Simulation summary

DFT (r2SCAN) predicts that Bi2TeS2 [Pnma, orthorhombic] has a calculated direct gap E_g^dir of 1.02 eV. hybrid DFT (HSE06) gives Cu3Mg2SbO6 [R-3c] a calculated direct gap E_g^dir of 2.53 eV, a mass density of 5.30 g cm⁻³ and an E_compound − E_competing phases of -46 meV per atom. hybrid DFT (HSE06) predicts that Be2AlCN [R3m, rhombohedral] has a calculated direct gap E_g^dir of 3.76 eV. DFT (r2SCAN) gives MgGaON [Pca21] a calculated direct gap E_g^dir of 2.65 eV. r2SCAN+rVV10 gives MgCd2P2 [P3m1, trigonal] a calculated direct gap E_g^dir of 0.63 eV. hybrid DFT (HSE06) gives BaPbTi2O6 [P3m1, trigonal] a calculated direct gap E_g^dir of 3.70 eV and a calculated E_g (with SOC) of 3.56 eV. hybrid DFT (HSE06) gives Ra3Ti2SnO9 [P-3m1] a calculated direct gap E_g^dir of 4.02 eV, a mass density of 8.48 g cm⁻³ and an E_compound − E_competing phases of 25 meV per atom. hybrid DFT (HSE06) gives Cs3VTe3S [Pnma, orthorhombic] a calculated direct gap E_g^dir of 1.94 eV. hybrid DFT (HSE06) predicts that cubic perovskite LiBaF3 has a calculated direct gap E_g^dir of 8.73 eV, a mass density of 5.23 g cm⁻³ and an E_compound − E_competing phases of 18 meV per atom. Experiment gives it an optical gap of 10.08 eV (single crystal, VUV absorption edge) and a density of 5.2 g/cm³. hybrid DFT (HSE06) predicts that BaLa2ZnO5 [I4/mcm, tetragonal] has a calculated direct gap E_g^dir of 4.93 eV. hybrid DFT (HSE06) gives SiP [P-3m1, trigonal] a calculated direct gap E_g^dir of 2.98 eV and a mass density of 2.11 g cm⁻³. In experiments on SiP (Cmc21), the band gap is 1.71 eV and the density is 2.4 g/cm³ (powder). hybrid DFT (HSE06) predicts that Na2BaPdV2O8 [P-1] has a calculated direct gap E_g^dir of 3.39 eV and a calculated E_g (with SOC) of 3.21 eV. hybrid DFT (HSE06) predicts that SiTeS [P2_1/c, monoclinic] has a calculated direct gap E_g^dir of 2.75 eV and a calculated E_g (with SOC) of 2.64 eV. DFT (r2SCAN) gives BeB2CN4 [Pmn2_1, orthorhombic] a calculated direct gap E_g^dir of 6.34 eV. r2SCANh predicts that ordered ZnTe0.5S0.5 [Pna2_1, orthorhombic] has a calculated direct gap E_g^dir of 2.80 eV, a calculated E_g (with SOC) of 2.64 eV, a mass density of 5.08 g cm⁻³ and an E_compound − E_competing phases of 39 meV per atom. In the lab, ZnTe0.5S0.5 (alloy) shows a band gap of 2.36 eV. hybrid DFT (HSE06) gives Na2Co2GeO6 [C2/m] a calculated direct gap E_g^dir of 4.78 eV.